Computed values

RbSnH (P21/m), on the lattice of KSnH / r2SCAN meta-GGA / lowest optical phonon at the zone centre (negative if imaginary): 66.00 cm⁻¹
stannite Cu2ZnSiTe4 (I-42m) / r2SCAN0 / calculated band gap: 1.80 eV [measured: band gap 1.47 eV (tetragonal)]
ordered Cd0.25Zn0.75Se0.5Te0.5 (Pm), under biaxial strain of -2.4% in the (010) plane / DD-r2SCANH / calculated smallest direct gap: 1.820 eV
Na8Se3S (Pm-3m) / r2SCAN meta-GGA / volume: 25.0 Å³ per atom
AsPS3 (Pc) / r2SCAN+D3(BJ) / mean electron mass: 1.28 electron masses
Ti3HfCN3 (P4/mmm) / GGA-PBEsol (remark: without LO-TO splitting) / top optical phonon: 721 cm⁻¹
Sr2CuO3 (Immm) / GGA-PBEsol / volume: 14.3 Å³ per atom [measured: volume 14.54 Å³/atom (diffraction)]
CaHfO3 (Cmcm) / r2SCAN meta-GGA / lowest optical phonon at the zone centre (negative if imaginary): 59.86 cm⁻¹
BaCuZn2Ga (Imm2) / r2SCAN meta-GGA / energy of formation: -0.22 eV per atom
W5Mo4 (I4/mmm), under biaxial strain of -3% in the (100) plane / HISS / calculated band gap: 0.00 eV
W3Ti (Fm-3m), constrained to the W3Mo lattice / r2SCAN meta-GGA / mean Fermi velocity: 5.836 10⁵ m/s / Drude plasma energy (mean over directions): 7.430 eV / resistivity times mean free path, ρλ (mean over directions): 6.359 10⁻¹⁶ Ω m²
Ti2ZrNi4Sb4 (I-42m), under +1.5% shear between [100] and [001] / r2SCAN meta-GGA / lowest optical phonon at the zone centre (negative if imaginary): 103.8 cm⁻¹